First-principles data

Crystal; Symmetry; Case; Functional; Remark; Result; experiment
Hf5Sb3; P63/mcm; (21-30) surface; r2SCAN; -; workfunction 4.2 eV; -
Pb3O2Br2; C2/m, monoclinic; -; r²SCAN+rVV10; -; K_0 28 GPa; -
Ti4BN3; Pm-3m, cubic; -; r2SCAN; -; magnetic moment per atom 0.0 μ_B/atom; -
BaTi5O11 (barium pentatitanate); P2_1/c, monoclinic; -; evGW0; -; calculated energy gap 4.8 eV; -
AgBO2 (silver metaborate); Cc, monoclinic; -; HSE06; -; "calculated direct gap E_g^dir 2.92 eV; calculated band gap in the presence of spin-orbit coupling 2.78 eV; calculated density 3.97 g/cm3; decomposition energy (negative if stable) 37 meV/atom"; -
AlPO4 (aluminium phosphate); I-4, tetragonal; -; r2SCAN; -; "ε_STH − ε_VBM 2.28 eV; E_ST(h⁺) 0.926 eV"; -
langasite-type BNGS; -; -; r2SCAN; -; ε_∞ (r2SCAN) 3.38; -
Sc4GaTe3; P2/c; -; r2SCAN; -; formation energy from the elements -1.2 eV atom⁻¹; -
HgCd2Se2S; Cmc2_1, orthorhombic; -; a learned potential, harmonic, on a structure that the potential relaxed and DFT didn't; -; "minimum optical mode frequency at Γ from a machine-learning force field (MLFF, imaginary modes negative) 28 cm^-1; ML-potential frequency of the top Gamma-point phonon excluding the LO shift 285 cm^-1; lowest phonon frequency at cell-doubling wavevectors from a machine-learning potential (negative if imaginary) 23 cm^-1; frequency of the most unstable phonon mode with a machine-learned interatomic potential (negative, or 0 if all modes are stable) 0 cm^-1; highest phonon frequency from a machine-learned interatomic potential 300 cm^-1; average vibrational frequency calculated with a machine-learned force field 139 cm^-1"; -
Hf6N5 (hafnium nitride); C2/m, monoclinic; isolated Sb solute atom; r2SCAN; -; "solution energy of Sb 4.79 eV; enthalpy of dissolution per Sb atom at saturation 5.67 eV; Sb impurity relaxation volume Ω_rel 13.6 Å^3"; -
ordered Ga0.75Al0.25N; Cm, monoclinic; -; DD-RSH-CAM with spin-orbit coupling; -; calculated energy gap 4.3 eV; Ga0.75Al0.25N (alloy, P63mc): band gap = 3.95 eV (film, 106 nm, 300 K, spectroscopic ellipsometry)
ordered Ta0.75Nb0.25; Fm-3m, cubic; (110) slab; r2SCAN; on (110), with the saddle 0.55 eV below the gas; kinetic barrier to dissociative adsorption of H2O gas with the r2SCAN meta-GGA 0.00 eV; -
ZnAlSbTe; Pmn2_1, orthorhombic; -; r²SCAN+rVV10; -; cell volume per atom 29 Å3/atom; -
Zr2TiO6; P21/c; (102) surface; r2SCAN; -; surface energy σ 1.2 J m⁻²; -
ZrS3 (zirconium trisulfide); P2_1/m, monoclinic; -; r²SCAN+rVV10; -; cell volume per atom 21 Å3/atom; -
K2Pt3SnSe6 (potassium platinum tin selenide); P-3m1, trigonal; V_Se^{0} defect; r²SCAN+rVV10; -; total magnetic moment difference (cell with one vacancy minus perfect cell) 0.00 μB; -
ScInO (scandium indium oxide); R-3m, rhombohedral; -; r2SCAN; -; cell volume per atom 18 Å3/atom; -
Ti4Ta2C5 (titanium tantalum carbide); C2/m, monoclinic; (131) slab; r2SCAN; -; workfunction 3.9 eV; -
Sn2GeSi; I-42d; Ni on Sn's site; the study of a defect (r²SCAN, against HSE06's band edges); -; defect formation energy (DFE) with E_F at the center of the band gap, under defect-favoring growth conditions 2.10 eV; -
Ta11RuSi24; C2; (111) surface; r2SCAN; -; surface energy σ 2.0 J m⁻²; -
GaNbO4 (gallium niobate); C2/m, monoclinic; -; a fit to the RPA's screening (on r²SCAN's bands); -; inverse screening radius 1.39 Å⁻¹; -
KLiMgTe2 (potassium lithium magnesium telluride); P3m1, trigonal; -; HSE06; -; "calculated direct gap E_g^dir 2.63 eV; calculated band gap in the presence of spin-orbit coupling 2.36 eV"; -
CsErCdTe3 (cesium erbium cadmium telluride); Cmcm, orthorhombic; -; r²SCAN+rVV10; -; K_0 23 GPa; -
ordered In0.5Ga0.5N; Pmc2_1, orthorhombic; -; HSE06; -; magnetic moment per atom 0.0 μ_B/atom; -